DFT results

calcite-type GaBO3 by PBEsol → cell volume per atom 8.8 Å³/atom; vs measured: volume = 8.53 Å³/atom (100 K, diffraction)
CdMg3S2Se2 (space group P3m1, #156) by PET-OMAD-S (machine-learned potential) → C44 12.45 GPa